Computed values

rhombohedral HgMg4S2Se3 (R3m) by DD-r2SCANH => computed minimum vertical band gap 2.318 eV
trigonal TiLiCsF6 (P312) by HSE06+BSE => ground-state direct-exciton binding energy 3.744 eV, energy of the first bright exciton 4.186 eV, refractive index at 589 nm including excitonic effects 1.589
tetragonal AuPt2Mg3 (P4/mmm), biaxially strained by +1.5% in the (110) plane by SCAN => mean density of states in a window of roughly ±0.2 eV centred on EF 0.227 states/eV per atom
L21 AlCo2Ta by DFT-HSE06 (remark: without LO-TO splitting) => highest-frequency Γ mode without LO–TO splitting 317 cm^-1
tetragonal Cd2PbBeS4 (I-42m) by DFT-HSE06 => E_f -0.73 eV/atom
Rb3AuI2 (I4/mmm) by DFT-HSE06 (remark: without LO-TO splitting) => highest-frequency Γ mode without LO–TO splitting 75 cm^-1
trigonal Ag3CoC6As6 (P-31m) by PET-OMat-S (machine-learned potential) => mean atomic volume 24.0 Å³ per atom
monoclinic NaC2O2 (C2/m) by DFT-PBEsol => mean Na-site bond distance (CN = 6) 2.450 Å
In3AlPNSb2 (Pm) by DFT-HSE06 => E_f -0.14 eV/atom
monoclinic AgSrI2Br (C2), in the unit cell of BaAgI2Br by evGW0@r2SCAN => computed minimum vertical band gap 4.534 eV
rhombohedral LuLi3Br6 (R3) by SevenNet-l3i5 (machine-learned potential) => single-crystal elastic constant C44 8.00 GPa, VRH Poisson's ratio 0.293, polycrystalline longitudinal sound velocity 2.725 km/s, polycrystalline transverse sound velocity 1.475 km/s, θD^el 164.9 K
HfNb3PtIn (P1) by HSE12s => computed Eg 0.00 eV
rhombohedral ordered Mg0.75Zn0.25S (R-3m) by DFT-PBEsol (remark: without LO-TO splitting) => highest-frequency Γ mode without LO–TO splitting 387 cm^-1
tetragonal WO3 (P-42_1m), biaxially strained by -1.5% in the (001) plane by DFT-r2SCAN (remark: without LO-TO splitting) => highest-frequency Γ mode without LO–TO splitting 1086 cm^-1
tetragonal NiCo2FeN (P4/mmm) by DFT-PBEsol => single-crystal elastic constant C13 121.2 GPa, single-crystal elastic constant C33 425.8 GPa, single-crystal elastic constant C44 81.42 GPa, largest local magnetic moment (spin contribution) 2.283 μ_B, VRH Poisson's ratio 0.296, polycrystalline longitudinal sound velocity 6.843 km/s
trigonal Sn4Si3C (P3m1) by GAM => mean density of states in a window of roughly ±0.2 eV centred on EF 0.080 states/eV per atom
monoclinic Na4H4TeSSe2 (Cm) by HSE12s => frequency of the lowest Γ-point optical mode (negative values denote imaginary frequencies) 39.99 cm^-1
MgThIBr5 (Cm) by r2SCAN+rVV10 (remark: doubtful: it includes the strain energy of another functional's geometry) => alloy formation enthalpy from the P-31m parent compounds MgThI6 and MgThBr6 3.339 meV per atom
monoclinic Cd4SnSe2Te3 (Cm), in the unit cell of SnGe4Se2Te3 by BLYP => mean density of states in a window of roughly ±0.2 eV centred on EF 0.143 states/eV per atom
Sr2RhZn (Amm2) by HISS+SOC => mean density of states in a window of roughly ±0.2 eV centred on EF 0.478 states/eV per atom, Fermi-surface average of vF 4.513 10⁵ m/s
wurtzite ZnSe (P6_3mc) by PET-OMat-S (machine-learned potential) => mean atomic volume 23.6 Å³ per atom; vs measured: volume 22.39 Å³/atom (diffraction)
tetragonal Pd6YSb (P4/mmm) by MACE-MPA-0 (machine-learned potential) => Voigt–Reuss–Hill shear modulus 43.48 GPa, Hill-averaged Young's modulus 118.4 GPa, single-crystal elastic constant C11 211.3 GPa, single-crystal elastic constant C12 103.1 GPa, single-crystal elastic constant C13 114.6 GPa, single-crystal elastic constant C33 194.2 GPa
rhombohedral BaLi4P2 (R-3m) by PBEsol on HSE06 bands + SOC => isotropically averaged electron mobility μe at 300 K 62.12 cm²/(V s), μn (⊥ c, T = 300 K) 59.17 cm²/(V s), μe along c at 300 K 68.02 cm²/(V s), μp at 300 K (isotropic average) 35.43 cm²/(V s), basal-plane μp at 300 K 42.20 cm²/(V s), hole mobility μh along [001] at 300 K 21.89 cm²/(V s)
cubic InAg2Ti (Fm-3m) by WC (remark: doubtful: it includes the strain energy of another functional's geometry) => E_f -0.04 eV/atom
rhombohedral YIn2ScN4 (R3m) by DFT-r2SCAN => mean atomic volume 12.9 Å³ per atom
monoclinic HfCaNa2Te4 (P2/m) by MN15-L => computed Eg 0.52 eV
tetragonal GaBiO2S (P4mm) by r2SCAN+rVV10 => average electron effective mass 0.31 m₀
orthorhombic Pb4BeS5 (Immm) by DFT-HSE06 => computed Eg 0.23 eV
PdNiSi (P42/mmc) by GAM => B0 162 GPa
Li3Ti3Ir3SnSi2 (Imm2), +1.5% biaxial strain in the (100) plane by DFT-HSE06 (remark: without LO-TO splitting) => highest-frequency Γ mode without LO–TO splitting 492 cm^-1
tetragonal Ga2Ag2Sr (I4/mmm) by DFT-r2SCAN => computed Eg 0.00 eV
monoclinic Zn2Mg2TeS3 (Cm) by DFT-PBEsol => frequency of the lowest Γ-point optical mode (negative values denote imaginary frequencies) 47.69 cm^-1